Calculated properties

| Formula | Space group | System | Method | Remark | Result | observed |
|---|---|---|---|---|---|---|
| cubic La2AgSi | Fm-3m | - | MS-PBEl | - | cell volume per atom 26.5 Å3/atom | - |
| tetragonal Nb5Ru | P4/mmm | - | PET-MAD-S 1.6 (machine-learned potential) | - | formation enthalpy -0.11 eV/atom | - |
| trigonal HfMoSi2C4 | P3m1 | -1% biaxial strain in the (0001) plane | r2SCAN | - | lowest ω_opt(Γ) (< 0 if imaginary) 31.79 cm^-1 | - |
| tetragonal MgCd2HgS4 | I-42m | +1% biaxial strain in the (001) plane | PBEsol | without LO-TO splitting | highest Γ-point phonon frequency 336 cm^-1 | - |
| monoclinic TaNbAsP | Pc | +1% biaxial strain in the (010) plane | SevenNet-l3i5 (machine-learned potential) | - | cell volume per atom 17.1 Å3/atom | - |
| Heusler YPd2Sn | - | - | PET-MAD-S 1.6 (machine-learned potential) | - | cell volume per atom 19.3 Å3/atom | volume = 18.81 Å³/atom (diffraction) |
| tetragonal Bi2O2Se | I4/mmm | +2% biaxial strain in the (100) plane | LDA | without LO-TO splitting | highest Γ-point phonon frequency 440 cm^-1 | - |
| cubic CaGeF6 | Fm-3m | - | HSE06 | - | calculated min. direct gap 8.821 eV | - |
| orthorhombic InGaAl3P5 | Imm2 | -1% biaxial strain in the (001) plane | MACE-MPA-0+D3(BJ) (machine-learned potential) | - | cell volume per atom 21.1 Å3/atom | - |
| ScRuCo2C | P4/mmm | - | r2SCAN | - | cell volume per atom 11.8 Å3/atom | - |
| orthorhombic Ti6Mn3TlIn2 | Cmmm | - | LDA | doubtful: it includes the strain energy of another functional's geometry | alloy formation enthalpy from the P4/mmm parent compounds Ti2MnIn and Ti2MnTl 0.820 meV/atom | - |
| hexagonal Nb4MoC2N3 | P-6m2 | - | mBEEF | - | calculated band gap 0.00 eV | - |
| trigonal Cd4Zn4S7Se | P3m1 | - | r2SCAN | - | cell volume per atom 22.7 Å3/atom | - |
| rhombohedral CdSiCl6 | R-3 | - | r2SCAN | - | static dielectric constant κ 11.6 | - |
| AlCl3 | R-3 | at 3 GPa | vdW-DF2 | without LO-TO splitting | highest Γ-point phonon frequency 418 cm^-1 | - |
| monoclinic Ag2PtCuAl2 | C2 | - | PBEsol | doubtful: the cells may differ in a second way, such as a distortion that only some of them made, so their differences needn't come from the stated change | direction-averaged Drude plasma frequency 5.366 eV; orientationally averaged ρλ figure of merit 13.51 10⁻¹⁶ Ω m² | - |
| xenotime-type GdAsO4 | - | +1.12% shear strain between [110] and [001] | PBEsol | - | avg. NN distance rNN 1.802 angstrom; shortest Gd–X distance (X in the first shell) 2.322 angstrom; longest Gd–X distance (X = first-shell neighbor) 2.440 angstrom | - |
| InSe | Pnnm | - | PBEsol | doubtful: it relaxed to a cell whose proportions differ from the given one's by over 8% | cell volume per atom 25.4 Å3/atom | - |
| rhombohedral SrCO3 | R32 | - | WC | - | calculated band gap 4.59 eV | - |
| tetragonal Ag2ZnTiS4 | I-4 | - | r2SCAN | - | calculated density 4.353 g cm⁻³; avg. NN distance rNN 2.354 angstrom; unit cell dimension a 5.712 angstrom; cell length c 10.69 angstrom; mean bond length between the Ti site and its 4 nearest neighbours 2.281 angstrom | - |
| rhombohedral Ag3NbS3Se | R3m | - | r2SCAN+SOC | - | formation enthalpy -0.56 eV/atom | - |
| tetragonal LaAu2Pb2 | I4/mmm | - | WC | - | near-Fermi-level density of states (DOS, window half-width ≈ 0.2 eV) 0.352 states/eV per atom | - |
| Sc3TiRh2 | P4mm | - | PET-OMat-S (machine-learned potential) | - | polycrystalline shear modulus in the Voigt-Reuss-Hill approximation 31.88 GPa; VRH Young's modulus 84.58 GPa; single-crystal elastic constant C11 151.8 GPa; single-crystal elastic constant C12 64.44 GPa; single-crystal elastic constant C13 71.60 GPa; single-crystal elastic constant C33 74.58 GPa | - |
| cubic ZrPtCoAl | F-43m | - | LDA | not the ground state; doubtful | cell volume per atom 14.7 Å3/atom | - |
| tetragonal Au4ZnGe2 | P4/mmm | - | r2SCAN+SOC | - | near-Fermi-level density of states (DOS, window half-width ≈ 0.2 eV) 0.248 states/eV per atom | - |
| monoclinic WMo2S4Te2 | Cm | +2% uniaxial strain along [010] | AK13 | - | calculated band gap 0.89 eV | - |
| tetragonal NaZn2GaO4 | I-42m | - | PBEsol+U | - | mean clamped-ion dielectric constant 3.867; static refractive index n(0) averaged over directions 1.966 | - |
| ZrP2O6F2 | P-3m1 | +3% biaxial strain in the (0001) plane | r2SCAN+D3(BJ) | - | calculated band gap 4.40 eV | - |
| tetragonal Ir2CoAl3 | P4/mmm | - | r2SCAN | without LO-TO splitting | highest Γ-point phonon frequency 439 cm^-1 | - |
| tetragonal Mg3CuAg2 | P4/mmm | on the lattice of Mg3AuAg2 | r2SCAN | - | ρ(300 K) 4.8 uOhm cm | - |
| half-Heusler ScPtBi | - | - | PBEsol | - | ν_VRH 0.315; longitudinal wave speed cL in a polycrystal 3.942 km/s; transverse elastic wave velocity in the polycrystal 2.050 km/s; Debye temperature ΘD from the average sound velocity 242.4 K | - |
| orthorhombic VPt5 | Cmmm | - | SevenNet-0 (machine-learned potential) | - | polycrystalline shear modulus in the Voigt-Reuss-Hill approximation 48.17 GPa; VRH Young's modulus 135.0 GPa; ν_VRH 0.401; longitudinal wave speed cL in a polycrystal 3.969 km/s; transverse elastic wave velocity in the polycrystal 1.611 km/s; Debye temperature ΘD from the average sound velocity 218.7 K | - |